First-principles data

1. RbAg2SbS4 in P3_221, trigonal: PBE0 calculated least direct gap 2.64 eV
2. rock salt CaS: BLYP calculated least direct gap 3.30 eV; vs experiment: smallest direct gap = 5.3 eV
3. Li2In2GeS6 in Cc, on the r2SCAN structure: PBE0 calculated least direct gap 3.83 eV; vs experiment: band gap = 3.45 eV (powder)
4. ilmenite FeTiO3: B3LYP calculated least direct gap 2.68 eV